DFT results

Compound	Space group	Functional	Remark	Top optical phonon [cm⁻¹]	experiment
BaSi6N8	Imm2	r2SCAN meta-GGA	without LO-TO splitting	1138	-
CuPt-ordered Ga0.5Al0.5As	-	HSE06+D3	without LO-TO splitting	383	-
scheelite-type NdAsO4	-	r2SCAN meta-GGA	without LO-TO splitting	833	-
ahrensite (Fe2SiO4)	-	r²SCAN+U	without LO-TO splitting	836	Fe2SiO4 (Pnma): highest zone-centre phonon 947 cm⁻¹ (293 K, polarized Raman spectroscopy)
zircon-type YVO4	-	r²SCANh	without LO-TO splitting	933	highest zone-centre phonon 891 cm⁻¹ (powder, FT-Raman)
Ba2GeAs2	P2_1/c	r2SCAN meta-GGA	without LO-TO splitting	270	-
orthorhombic InS	Pnnm	HSEsol	without LO-TO splitting	348	highest zone-centre phonon 317.6 cm⁻¹ (single crystal, 300 K, Raman scattering)
CaSn(BO3)2	R-3	r²SCANh	without LO-TO splitting	1257	-
BaMgF4	Cmc2_1	r2SCAN meta-GGA	without LO-TO splitting	515	-
Nd2TiO5	Pnma	r²SCANh	without LO-TO splitting	861	-
ordered Cd0.5Zn0.5Te	I-42d	r²SCAN+rVV10	without LO-TO splitting	182	-
Ba2CuO3	Immm	r²SCAN+rVV10	without LO-TO splitting	459	-
CaCd3O4	Cmmm	r²SCANh	without LO-TO splitting	483	-
double perovskite Ca2ScNbO6	-	HSE06 hybrid DFT	without LO-TO splitting	810	-
ZnAl2GeN4	Pmn21	r²SCANh	without LO-TO splitting	809	-
NaErTi2O6	Pmn21	r²SCAN+rVV10	without LO-TO splitting	812	-